DFT results

Formula  Symmetry  Case  Functional  V/N [Å3/atom]  experiment
Ba2ZrSnO6  P4/mmm  -  PBEsol  14.3  -
Y2ScAlO6  P-6m2  -0.5% biaxial strain in the (0001) plane  r2SCAN  12.6  -
rhombohedral chromium(III) sulfide (Cr2S3)  R-3  -  MACE-MPA-0 (machine-learned potential)  18.0  -
tetragonal Sc2Ga2As3N  I4/mmm  -  PBEsol  17.5  -
monoclinic La4N3F3  P2/m  (001) in-plane biaxial strain of -4.5%  PET-MAD-S 1.6 (machine-learned potential)  17.1  -
Ta2MoCo9  R3m  -  EAM (force field)  12.2  -
cubic Ca3AsP  Pm-3m  -  PBEsol  30.6  -
tetragonal PbCaHf2O6  P4/mmm  -  PBEsol  13.6  -
rhombohedral TiRuCN  R3m  -  PET-MAD-S 1.6 (machine-learned potential)  10.3  -
monoclinic Fe2CoNi  P2/m  -1% [010] uniaxial strain  PBEsol  10.9  -
Cu3AgI4  P-43m  -  PBEsol  27.9  -
cubic sodium tungsten bronze (NaWO3)  -  -  MACE-MPA-0 (machine-learned potential)  12.5  volume = 11.50 Å³/atom (diffraction)
hexagonal Rb2VGe3O9  P63/m  -  PBE+U  15.3  -
Mn3Cd3O8  C2/m  +0.75% uniaxial strain along [010]  MACE-MPA-0 (machine-learned potential)  12.9  -
monoclinic VSnTe4  P2/m  -  rVV10  30.2  -
trigonal Rb2PdC2  P-3m1  -  PBE  27.4  volume = 26.30 Å³/atom (diffraction)